Computed values

compound	space group	system	method	remark	result	observed
PdCl2	C2/m	-	rev-vdW-DF2	-	cell volume per atom 23.2 Å^3/atom	PdCl2 (Pnnm): volume 23.33 Å³/atom (diffraction)
CuPt-ordered InGaSb2	R3m	-1.6% biaxial strain in the (0001) plane	PET-MAD-S 1.6 (machine-learned potential)	without LO-TO splitting	highest optical phonon frequency at Γ 208 1/cm	-
orthorhombic AlB3N4	#25	-	SevenNet-0 (machine-learned potential)	doubtful: it includes the strain energy of another functional's geometry	formation energy -0.90 eV per atom	-
zinc-blende ZnSe	-	-	SCAN	-	bulk modulus B0 68 GPa	bulk modulus 64 GPa
orthorhombic InB7N8	#35	at a pressure of 2 GPa	GFN1-xTB (tight binding)	-	computed band-gap energy 1.92 eV	-
BiSbS3	-	free-standing 2D crystal	HSE06@PBE	doubtful	computed Eg^dir 1.771 eV	-
BaTiO3	C2221	+1.5% uniaxial strain along [001]	PBEsol	-	computed Eg^dir 2.223 eV	unstrained BaTiO3 (P4mm): smallest direct gap 3.05 eV (298 K, optical absorption)
hexagonal GeSe	#194	-	rev-vdW-DF2	-	cell volume per atom 22.9 Å^3/atom	GeSe (Pnma): volume 22.91 Å³/atom (diffraction)
Hg2STe	R3m	-	PET-OMat-S (machine-learned potential)	-	cell volume per atom 31.9 Å^3/atom	-
rhombohedral MgPbZn3S5	#160	lattice parameters set to MgCdZn3S5 values	PW91	-	hole effective mass mh* harmonically averaged over directions 1.376 m0	-
cubic AuCl	#225	-	SevenNet-0 (machine-learned potential)	doubtful: the cell is unstable against strain in DFT	C11 -5.70 GPa; C12 57.05 GPa; C44 -7.19 GPa	-
MgZnO2	C2/m	+3% uniaxial strain along [010], other dimensions held	PBE0	-	computed Eg^dir 4.355 eV	MgZnO2 (alloy, P63mc): band gap 4.5 eV (film)
hexagonal GaVC2	#186	-	revPBE	without LO-TO splitting	highest optical phonon frequency at Γ 843 1/cm	-
trigonal ordered In0.5Ga0.5N	#156	-	PBEsol	-	computed Eg^dir 0.309 eV	In0.5Ga0.5N (alloy, wurtzite, P63mc): band gap 1.75 eV (film, 295 K, optical absorption)
rhombohedral GeBiSbTe4	#160	sheared by +1.5% between the [1-100] and [11-20] axes	rev-vdW-DF2	-	nearest-neighbor distance averaged over all atoms 3.003 Å; min. Sb–1NN distance 3.026 Å; maximum first-shell Sb–neighbour separation r_max 3.169 Å	-
tetragonal TaIrCo2	#123	sheared by +1.12% between the [110] and [001] axes	PET-OMat-S (machine-learned potential)	without LO-TO splitting	highest optical phonon frequency at Γ 238 1/cm	-